DFT results

Sc$_{6}$Pd$_{3}$LiAg$_{2}$ [Immm] by GGA-PBEsol => B$_{0}$ 97 GPa
SrMgAu$_{2}$ [P4/mmm] by GGA-PBEsol => B$_{0}$ 61 GPa
Lu$_{2}$Pd$_{2}$Ge [Immm] by MACE-MPA-0 (machine-learned potential) => B$_{0}$ 104 GPa
Zn6Te5Se [Cm] by GGA-PBEsol => B$_{0}$ 52 GPa
rhombohedral ordered VNbMo<sub>0.5</sub>W<sub>0.5</sub>P<sub>3</sub> [R3, rhombohedral] by MACE-MPA-0 (machine-learned potential) => B$_{0}$ 225 GPa
LiCu2Ge [Fm-3m] by LDA => B$_{0}$ 120 GPa
L12 TiAl3 [Pm-3m] by PET-OMAD-S (machine-learned potential) => B$_{0}$ 98 GPa [lab value: TiAl3 (I4/mmm): bulk modulus = 97 GPa (ultrasonic pulse echo)]
SrAgLiGe$_{2}$ [I-4m2] by GGA-PBEsol => B$_{0}$ 56 GPa
VRuCo$_{2}$ [P4/mmm] by HSE12s => B$_{0}$ 285 GPa
MoRu5Si4 [P4/mmm] by GGA-PBEsol => B$_{0}$ 284 GPa
Ti$_{2}$PdAgAl$_{2}$ [P-6m2] by PET-OMAD-S (machine-learned potential) => B$_{0}$ 129 GPa
Sr$_{2}$CaAl [P4mm] by SevenNet-0 (machine-learned potential) (remark: doubtful: it relaxed to a cell whose proportions differ from the given one's by over 8%) => B$_{0}$ 16 GPa